{"formula": "LiInI", "sg": "P4/nmm", "xc": "r2SCAN+rVV10", "least plasma energy over polarisations [eV]": 0.00, "share of sunlight that a flat surface absorbs [%]": 42, "plasmonic quality −ε1/ε2 at 633 nm": 0.00, "reflectance at 633 nm [%]": 46, "contrast of the reflectance between polarisations at 633 nm [points]": 8, "transmittance of daylight through a film 10 nm thick [%]": 26}
{"formula": "Ta₂CuZn₃", "sg": "R3̄m", "xc": "r2SCAN", "density [g/cm³]": 12.05, "cohesive energy [eV/atom]": 4.15, "states at Fermi level [per eV per atom]": 0.473}
{"formula": "RbNbCl₆", "sg": "F4̄3m", "xc": "HSE06", "calculated band gap [eV]": 3.2}
{"formula": "Tc₃O₈F₅", "sg": "P1̄", "xc": "r2SCAN+rVV10", "calculated Kane energy of the transition across the least direct gap [eV]": 0.01}
{"formula": "SrSbSeF", "sg": "P4/nmm", "xc": "r2SCAN+rVV10", "formation energy [eV/atom]": -2.2}
{"formula": "Cd₂P₃Cl", "sg": "C2/c", "experiment": "Cd2P3Cl (Cc): volume 22.13 Å³/atom (diffraction)", "xc": "r2SCAN+rVV10", "volume [Å³/atom]": 22}
{"formula": "Nd₂Ti₂O₅Se₂", "sg": "C2/m", "xc": "r2SCAN", "electronic permittivity": 5.16, "lowest optical vibration [cm⁻¹]": -5, "highest vibration at Γ, with the longitudinal shift [cm⁻¹]": 921, "largest principal refractive index": 2.41, "largest principal Born charge of Ti [e]": 5.95}
{"formula": "Sr₂InN", "sg": "Cmcm", "xc": "rev-vdW-DF2", "volume [Å³/atom]": 26}
{"formula": "SmOAt", "sg": "P4/nmm", "xc": "r2SCAN+rVV10", "remark": "4f moments left out", "magnetic moment [μB/atom]": 0.0}
{"formula": "BiPdNbO5", "sg": "Pm", "xc": "r2SCAN+rVV10", "volume [Å³/atom]": 15}
{"formula": "Ta₄PTe₄", "sg": "Pmmn", "xc": "r2SCAN+rVV10", "volume [Å³/atom]": 25}
{"formula": "Ca₃Ga₂N₄", "sg": "C2/c", "xc": "r2SCAN+rVV10", "magnetic moment [μB/atom]": 0.0}
{"formula": "Sc₂RhH₂", "sg": "I4/mmm", "xc": "r2SCAN+rVV10", "share of sunlight that a flat surface absorbs [%]": 50, "plasmonic quality −ε1/ε2 at 633 nm": 0.11, "reflectance at 633 nm [%]": 44, "contrast of the reflectance between polarisations at 633 nm [points]": 8}
{"formula": "PbBi₂S₄", "sg": "R3̄m", "xc": "PBEsol", "remark": "without LO-TO splitting", "highest zone-center phonon [cm-1]": 253}
{"formula": "Ti₂BeAl₂", "sg": "I4/mmm", "xc": "r2SCAN", "volume [Å³/atom]": 15}
{"formula": "LiAl₂VN₄", "sg": "Pmn2₁", "xc": "HSE06", "calculated least direct gap [eV]": 3.84}